## Zr2TaTc4C3 (#139)
r²SCAN results
shear modulus μ: 133 GPa
modulus of elasticity: 344 GPa

## Na4CdFe2SnO8 (#12)
r²SCAN results
shear modulus μ: 63 GPa
modulus of elasticity: 159 GPa

## SrCaNd2Co4 (#6)
r²SCAN results
shear modulus μ: 16 GPa
modulus of elasticity: 41 GPa

## ThRu3B2 (#191)
r²SCAN results
shear modulus μ: 110 GPa
modulus of elasticity: 286 GPa

## Mg7NiO8 (#123)
r²SCAN+U results
shear modulus μ: 132 GPa
modulus of elasticity: 315 GPa

## rhenium diboride (#166)
r²SCAN results
shear modulus μ: 291.9 GPa
modulus of elasticity: 686 GPa
measured: ReB2 (P63/mmc): Young's modulus 712 GPa; ReB2 (hexagonal ReB2 type, P63/mmc): shear modulus 273 GPa (295 K, resonant ultrasound spectroscopy)

## LaV3Sb4 (#8)
r²SCAN results
shear modulus μ: 51 GPa
modulus of elasticity: 122 GPa

## NiAs-type chromium(II) selenide (#194)
r²SCAN results
shear modulus μ: 22 GPa
modulus of elasticity: 61 GPa

## Rb2PdCr2Te4 (P42/nnm)
r²SCAN+rVV10 results
shear modulus μ: 11 GPa
modulus of elasticity: 29 GPa

## silver niobate (#15)
r²SCAN results
shear modulus μ: 14 GPa
modulus of elasticity: 37 GPa

## Ca6Mg3SiSb2N2 (#164)
r²SCAN+rVV10 results
shear modulus μ: 47 GPa
modulus of elasticity: 109 GPa

## TlOsO3 (#163)
r²SCAN results
shear modulus μ: 19 GPa
modulus of elasticity: 47 GPa

## Cu2BeO4 (#227)
r²SCAN+U results
shear modulus μ: 112 GPa
modulus of elasticity: 284 GPa

## Ca2FeCu2ZnAs4 (P3m1)
r²SCAN results
shear modulus μ: 29 GPa
modulus of elasticity: 76 GPa

## Co6NiPd (#225)
r²SCAN results
shear modulus μ: 78 GPa
modulus of elasticity: 208 GPa

## Sr2ScO3 (#107)
r²SCAN results
shear modulus μ: 47 GPa
modulus of elasticity: 120 GPa

## TiCo2Pt (#225)
r²SCAN results
shear modulus μ: 51 GPa
modulus of elasticity: 140 GPa

## Ti3Mn2H2 (#139)
GGA-PBEsol results
shear modulus μ: 38 GPa
modulus of elasticity: 107 GPa

## YNb2O6 (#62)
r²SCAN results
shear modulus μ: 80 GPa
modulus of elasticity: 209 GPa

## MgFe3Al2 (#164)
r²SCAN results
shear modulus μ: 58 GPa
modulus of elasticity: 146 GPa

## Y4Be4(BO4)[B3O8(OH)2](OH)6 (#1)
r²SCAN+rVV10 results
shear modulus μ: 86 GPa
modulus of elasticity: 215 GPa

## Ag2Cu2FeGa3Se8 (#115)
r²SCAN results
shear modulus μ: 21 GPa
modulus of elasticity: 56 GPa

## Lu2RuB6 (#55)
r²SCAN results
shear modulus μ: 203 GPa
modulus of elasticity: 466 GPa

## Th4NiBC2 (#38)
r²SCAN results
shear modulus μ: 47 GPa
modulus of elasticity: 122 GPa